1. inverse spinel Zn2SnO4 (Imma): Boltzmann equation in r2SCAN+rVV10 wave-like tunneling fraction of the lattice thermal conductivity at 300 K from the Boltzmann transport equation with r2SCAN 3.00 %, r2SCAN Boltzmann-transport lattice thermal conductivity anisotropy (highest/lowest direction) at 300 K 1.30, 300 K lattice thermal conductivity (LTC) in the lowest-κ direction from r2SCAN Boltzmann transport calculations 12.54 W m⁻¹ K⁻¹, mean relative phonon linewidth at 300 K (BTE, r2SCAN) 2.00 %, lattice thermal conductivity (κxx + κyy + κzz)/3 at 300 K (r2SCAN, BTE) 14.09 W m⁻¹ K⁻¹
2. lanthanum zirconium oxide pyrochlore: Boltzmann equation in r2SCAN wave-like tunneling fraction of the lattice thermal conductivity at 300 K from the Boltzmann transport equation with r2SCAN 24.00 %, r2SCAN Boltzmann-transport lattice thermal conductivity anisotropy (highest/lowest direction) at 300 K 1.00, 300 K lattice thermal conductivity (LTC) in the lowest-κ direction from r2SCAN Boltzmann transport calculations 2.35 W m⁻¹ K⁻¹, mean fractional phonon linewidth ⟨Γ/ω⟩ at T = 300 K from r²SCAN 4.5 %, lattice thermal conductivity (κxx + κyy + κzz)/3 at 300 K (r2SCAN, BTE) 2.35 W m⁻¹ K⁻¹; vs measured: thermal conductivity = 2.14 W/(m K) (polycrystal, 95.5% dense, 295 K, laser flash)
3. Lu2O2(O2) (C2/m): Boltzmann equation in r2SCAN wave-like tunneling fraction of the lattice thermal conductivity at 300 K from the Boltzmann transport equation with r2SCAN 0.75 %, r2SCAN Boltzmann-transport lattice thermal conductivity anisotropy (highest/lowest direction) at 300 K 1.25, 300 K lattice thermal conductivity (LTC) in the lowest-κ direction from r2SCAN Boltzmann transport calculations 18.11 W m⁻¹ K⁻¹, mean relative phonon linewidth at 300 K (BTE, r2SCAN) 1.12 %, lattice thermal conductivity (κxx + κyy + κzz)/3 at 300 K (r2SCAN, BTE) 20.81 W m⁻¹ K⁻¹, average lattice thermal conductivity at 300 K for a grain size of 20 nm (r2SCAN) 6.16 W m⁻¹ K⁻¹
4. ZnBe3Se4 (R3m): Boltzmann equation in r2SCAN wave-like tunneling fraction of the lattice thermal conductivity at 300 K from the Boltzmann transport equation with r2SCAN 1.00 %, r2SCAN Boltzmann-transport lattice thermal conductivity anisotropy (highest/lowest direction) at 300 K 1.76, 300 K lattice thermal conductivity (LTC) in the lowest-κ direction from r2SCAN Boltzmann transport calculations 18.05 W m⁻¹ K⁻¹, mean relative phonon linewidth at 300 K (BTE, r2SCAN) 0.50 %, r2SCAN direction-averaged lattice thermal conductivity κL at 300 K 27.2 W m⁻¹ K⁻¹
5. ordered Sr0.5Ca0.5TiGeO5 (P21): Boltzmann equation in r2SCAN wave-like tunneling fraction of the lattice thermal conductivity at 300 K from the Boltzmann transport equation with r2SCAN 24.21 %, r2SCAN Boltzmann-transport lattice thermal conductivity anisotropy (highest/lowest direction) at 300 K 1.30, 300 K lattice thermal conductivity (LTC) in the lowest-κ direction from r2SCAN Boltzmann transport calculations 2.86 W m⁻¹ K⁻¹, mean relative phonon linewidth at 300 K (BTE, r2SCAN) 2.80 %, lattice thermal conductivity (κxx + κyy + κzz)/3 at 300 K (r2SCAN, BTE) 3.28 W m⁻¹ K⁻¹
6. ordered Ga0.25Al0.75P (P-43m): Boltzmann equation in r2SCAN wave-like tunneling fraction of the lattice thermal conductivity at 300 K from the Boltzmann transport equation with r2SCAN 0.60 %, r2SCAN Boltzmann-transport lattice thermal conductivity anisotropy (highest/lowest direction) at 300 K 1.00, 300 K lattice thermal conductivity (LTC) in the lowest-κ direction from r2SCAN Boltzmann transport calculations 48.99 W m⁻¹ K⁻¹, mean relative phonon linewidth at 300 K (BTE, r2SCAN) 0.36 %, r2SCAN direction-averaged lattice thermal conductivity κL at 300 K 49.0 W m⁻¹ K⁻¹
7. ordered Sc0.25Ga0.75N (Cm): Boltzmann equation in r2SCAN wave-like tunneling fraction of the lattice thermal conductivity at 300 K from the Boltzmann transport equation with r2SCAN 0.00 %, r2SCAN Boltzmann-transport lattice thermal conductivity anisotropy (highest/lowest direction) at 300 K 1.50, 300 K lattice thermal conductivity (LTC) in the lowest-κ direction from r2SCAN Boltzmann transport calculations 54.31 W m⁻¹ K⁻¹, mean relative phonon linewidth at 300 K (BTE, r2SCAN) 0.40 %, r2SCAN direction-averaged lattice thermal conductivity κL at 300 K 65.8 W m⁻¹ K⁻¹
8. CaAgAs (P-62m): Boltzmann equation in r2SCAN wave-like tunneling fraction of the lattice thermal conductivity at 300 K from the Boltzmann transport equation with r2SCAN 9.00 %, mean fractional phonon linewidth ⟨Γ/ω⟩ at T = 300 K from r²SCAN 2.9 %
9. ZnSiBi2 (I-42d): Boltzmann equation in r2SCAN+rVV10 wave-like tunneling fraction of the lattice thermal conductivity at 300 K from the Boltzmann transport equation with r2SCAN 0.92 %, mean relative phonon linewidth at 300 K (BTE, r2SCAN) 0.62 %
10. Ca6SnO8 (Fm-3m): Boltzmann equation in r2SCAN wave-like tunneling fraction of the lattice thermal conductivity at 300 K from the Boltzmann transport equation with r2SCAN 4.38 %, r2SCAN Boltzmann-transport lattice thermal conductivity anisotropy (highest/lowest direction) at 300 K 1.00, 300 K lattice thermal conductivity (LTC) in the lowest-κ direction from r2SCAN Boltzmann transport calculations 8.66 W m⁻¹ K⁻¹, mean fractional phonon linewidth ⟨Γ/ω⟩ at T = 300 K from r²SCAN 1.7 %, lattice thermal conductivity (κxx + κyy + κzz)/3 at 300 K (r2SCAN, BTE) 8.66 W m⁻¹ K⁻¹
11. AgIn3Sb2Te2 (P-4m2): Boltzmann equation in r2SCAN+rVV10 wave-like tunneling fraction of the lattice thermal conductivity at 300 K from the Boltzmann transport equation with r2SCAN 3.08 %, mean relative phonon linewidth at 300 K (BTE, r2SCAN) 2.69 %
12. ZnTe (F-43m): Boltzmann equation in r2SCAN+rVV10 wave-like tunneling fraction of the lattice thermal conductivity at 300 K from the Boltzmann transport equation with r2SCAN 0.71 %, r2SCAN Boltzmann-transport lattice thermal conductivity anisotropy (highest/lowest direction) at 300 K 1.00, 300 K lattice thermal conductivity (LTC) in the lowest-κ direction from r2SCAN Boltzmann transport calculations 20.51 W m⁻¹ K⁻¹, mean relative phonon linewidth at 300 K (BTE, r2SCAN) 1.07 %, lattice thermal conductivity (κxx + κyy + κzz)/3 at 300 K (r2SCAN, BTE) 20.51 W m⁻¹ K⁻¹, mean phonon thermal conductivity κph at 300 K and 20 nm grain size calculated using r2SCAN with van der Waals corrections 3.12 W m⁻¹ K⁻¹; vs measured: thermal conductivity = 18 W/(m K) (300 K)